Computed values

Calculations on rock salt tantalum carbide with optB88-vdW yield a mean atomic volume of 11 Å³/atom. In experiments on TaC (Fm-3m), the volume is 11.04 Å³/atom (diffraction).